First-principles data

Crystal, Space group, System, experimental value, Functional, Remark, Result
LiMgN, F-43m, -, "LiMgN (alloy, Fm-3m): band gap = 3.3 eV", PBEsol, -, computed max. energy gap near EF 2.373 eV; computed energy of the lowest unoccupied state relative to the highest occupied state 2.373 eV
monoclinic CuScSrTe3, #11, "(010) slab, film thickness 6.3 Å", -, HSEsol, -, computed minimum direct band gap 1.256 eV
Ti5Si2Bi, Fmmm, "Al substituting for Si, 1 in 8", -, PBEsol, -, substitutional energy 1.66 eV
rhombohedral BiInO2, #166, "(11-20) slab, film thickness 8.4 Å", -, SevenNet-l3i5 (machine-learned potential), -, surface energy per unit area 0.58 J m⁻²
Zr5TaC2N4, P-6m2, -, -, r²SCAN-L, -, N(E) within ~0.4 eV of EF 0.257 states/eV per atom
AuPtCaSr, -, "(110)-cut slab, ~8 Å thick, outermost Au replaced by Pd", -, PBEsol, "doubtful: the k-mesh, or the interpolation on it, may be too coarse", workfunction 2.97 eV
monoclinic TiZr2Te6, #12, "nanosheet, layer count 2", -, r²SCAN+D3(BJ), -, N(E) within ~0.2 eV of EF 0.281 states/eV per atom
Heusler Co2TiSi, -, -, saturation moment per atom = 0.49 μB (L2_1), LDA, -, net magnetic moment μ 0.38 Bohr magnetons per atom
Hf2MnAu9, P4/mmm, -, -, r2SCAN, -, volume per atom 18.1 Å3/atom
tetragonal Au5Pd4, #139, "(100) slab, film thickness 8.5 Å", -, MS0, -, N(E) within ~0.2 eV of EF 0.970 states/eV per atom
orthorhombic ordered Ba0.5Sr0.5MgIn3, #21, -, -, r²SCAN+D3(BJ), -, N(E) within ~0.4 eV of EF 0.269 states/eV per atom; SrMgIn3–BaMgIn3 mixing energy (I-4m2 endmembers as reference) 2.683 meV atom⁻¹
orthorhombic Ni2Pt, #63, "(010) slab, film thickness 11.0 Å", -, LDA, -, computed band-gap energy 0.00 eV
triclinic TiTl3OF5, #1, -, -, HSE06, -, lattice parameter a 6.089 Å; b lattice parameter 6.300 Å; lattice constant c 6.662 Å
orthorhombic Al4Bi2O9, #55, -, -, DD-r²SCANH+SOC, -, computed max. energy gap near EF 5.085 eV; computed energy of the lowest unoccupied state relative to the highest occupied state 5.085 eV
GaCuLaCa, -, "(110)-cut slab, ~10 Å thick", -, HISS, -, workfunction 3.01 eV
Sc4HfTiNb2Ge4, I-42m, -, -, optB88-vdW, -, N(E) within ~0.4 eV of EF 0.762 states/eV per atom
HfTiS4, P21, -, -, HSE06, -, separation of the closest pair of atoms 2.317 Å
SrMg2Bi2, C2/m, "(100) surface, 9.8 Å film", -, r2SCAN, -, workfunction 4.00 eV
rock salt ScS, #225, "Ta-for-Sc substitution, on 1 of 16 sublattice sites", -, r2SCAN, -, substitutional energy 3.74 eV
orthorhombic PtLa2As, #63, "(010) slab, film thickness 11.8 Å", -, PBEsol, -, N(E) within ~0.2 eV of EF 0.564 states/eV per atom
rhombohedral MgB2GeO6, #148, -, -, optPBE-vdW, doubtful: it includes the strain energy of another functional's geometry, formation energy from the elements -2.47 eV/atom
La6BiO12, R-3, "Cl substituting for O (next to 1 Bi), 1 in 24", -, PBEsol, -, substitutional energy -0.17 eV
BaPdP, I41md, "(100) surface, 4.4 Å film", -, r2SCAN, -, workfunction 1.92 eV
orthorhombic Cr4N, #43, "(010) slab, film thickness 9.2 Å", -, LDA, -, N(E) within ~0.2 eV of EF 1.051 states/eV per atom
monoclinic Pb3Se2Te, #10, "(110) slab, film thickness 7.6 Å", -, r2SCAN, -, electron affinity 4.06 eV
monoclinic Sc2S3, #15, "(010) slab, film thickness 21.7 Å", -, r2SCAN, -, ionization potential (IP) 5.92 eV
MgTaGe, -, "(001) film, about 14 Å thick (on the ordered crystal's own axes), with Cd for the outermost Mg", -, optB88-vdW, -, workfunction 4.58 eV
rhombohedral Al2ZnPdSc4, #166, "neutral Al monovacancy, 32-atom supercell", -, PBEsol, -, N(E) within ~0.4 eV of EF 0.760 states/eV per atom
tetragonal In3AgAs2Se2, #115, "neutral As monovacancy, 32-atom host supercell, chemical potentials taken from the elemental phases", -, LDA, -, E_form 2.41 eV
monoclinic ordered In0.625Al0.375P0.375As0.625, #6, "neutral As antisite on the P site (next to 4 In), 32-atom host supercell, chemical potentials taken from the elemental phases", -, HSE06, -, E_form 0.07 eV
monoclinic ordered In0.375Al0.625P0.75As0.25, #6, "Hg-for-In substitution (site 2 of 3), on 1 of 6 sublattice sites", -, RS-DDH, -, computed max. energy gap near EF 1.440 eV; computed energy of the lowest unoccupied state relative to the highest occupied state 0.000 eV
orthorhombic ZrI2Cl, #38, -, -, PET-OMat-S+D3(BJ) (machine-learned potential), -, formation energy from the elements -1.52 eV/atom